Calculated properties

## Ba2ZnO2ClBr [I4mm, No. 107]
r2SCAN+D3(BJ)-ATM results
lowest optical phonon at the zone centre (negative if imaginary): 68.89 cm⁻¹
mean electronic relative permittivity: 3.842
long-wavelength refractive index (mean over directions): 1.960
birefringence (extraordinary less ordinary index): -0.028

## Cd2YBiO6 [R3, No. 146]
GGA-PBEsol results
elastic constant C13: 99.84 GPa
elastic constant C33: 168.0 GPa
elastic constant C44: 59.14 GPa
Poisson's ratio (Hill average): 0.327
longitudinal speed of sound in a polycrystal: 5.360 km/s
transverse speed of sound in a polycrystal: 2.718 km/s

## Cd3In3P3Se2S [Cm]
r²SCAN results
lowest optical phonon at the zone centre (negative if imaginary): 44.49 cm⁻¹

## MgZr3P [Pm-3m, No. 221]
MACE-MPA-0 (machine-learned potential) results
volume: 23.5 Å³/atom

## Y2AsTe [R-3m]
r²SCAN results
phonon-limited resistivity at 300 K: 25.3 μΩ cm

## ScPtNiSn [F-43m, No. 216]
PET-OMat-S (machine-learned potential) results
bulk modulus: 133 GPa

## MgYCu2Ga2 [P-3m1], on the lattice of MgYIr2Ga2
r²SCAN results
resistivity times mean free path, ρλ (along c): 10.29 10⁻¹⁶ Ω m²

## LaCuAl3 [I4mm, No. 107]
LDA results
volume: 18.7 Å³/atom

## MnZn4 [Im-3m, No. 229]
HSE06 results
remark: not the ground state
net magnetic moment: 0.00 μB/atom

## CdSnPAs [I212121, No. 24], under biaxial strain of +1% in the (100) plane
HISS results
calculated band gap: 1.09 eV

## La6AsP3Se2 [C2], +2.4% biaxial strain in the (100) plane, other dimensions held
r²SCAN results
calculated band gap: 0.00 eV

## In2Ga3Sb3As2 [R3m, No. 160]
MACE-MPA-0 (machine-learned potential) results
lowest optical phonon at the zone centre (negative if imaginary): 30.58 cm⁻¹

## W8Hg [I4/mmm], +2.4% uniaxial strain along [001]
r²SCAN results
density of states within about 0.2 eV of the Fermi level: 0.706 states/eV per atom
energy relative to the unstrained cell: 9.118 meV/atom
uniaxial stress, positive in tension: 7.404 GPa

## OsGaTl [I4mm]
HSE06 results
calculated band gap: 0.00 eV

## epsilon1-Cu3Ge [Pmmn, No. 59], under biaxial strain of +2% in the (010) plane
PET-OMAD-S (machine-learned potential) results
remark: without LO-TO splitting
highest zone-center phonon frequency: 210 cm-1

## Ba2LuO3Br [P4/nmm]
MACE-MPA-0+D3(BJ) (machine-learned potential) results
elastic constant C44: 24.14 GPa
Poisson's ratio (Hill average): 0.287
longitudinal speed of sound in a polycrystal: 3.993 km/s
transverse speed of sound in a polycrystal: 2.181 km/s
elastic Debye temperature: 262.8 K

## Hg4Se3S [Amm2], -4.5% uniaxial strain along [010]
MS2 results
volume: 29.5 Å³/atom

## Bi2Te3-type In2Te3 [R-3m]
TM results
density of states within about 0.2 eV of the Fermi level: 0.266 states/eV per atom

## FeScF6 [R-3, No. 148]
PBEsol+SOC results
largest spin moment on one atom: 4.173 μB
largest orbital moment on one atom, in size: 0.013 μB

## In2TaNbO8 [P2, No. 3], under biaxial strain of +0.75% in the (010) plane
r²SCAN results
static dielectric constant: 18.8

## W2B [I4/mcm, No. 140]
PET-OMAD-S (machine-learned potential) results
volume: 12.2 Å³/atom
lab value: volume = 12.26 Å³/atom (diffraction)

## Hf2RhAu3 [P4mm, No. 99], uniaxially strained by +0.5% along [110]
GGA-PBEsol results
density of states within about 0.2 eV of the Fermi level: 0.446 states/eV per atom
energy relative to the unstrained cell: 0.350 meV/atom
uniaxial stress, positive in tension: 1.335 GPa

## Al3Ge [Fm-3m]
GGA-PBEsol results
remark: doubtful: the cell is unstable against strain in DFT
elastic constant C11: 47.94 GPa
elastic constant C12: 84.42 GPa
elastic constant C44: 28.76 GPa

## CaCuAg [Imma]
GGA-PBEsol results
phonon-limited resistivity at 300 K: 17.7 μΩ cm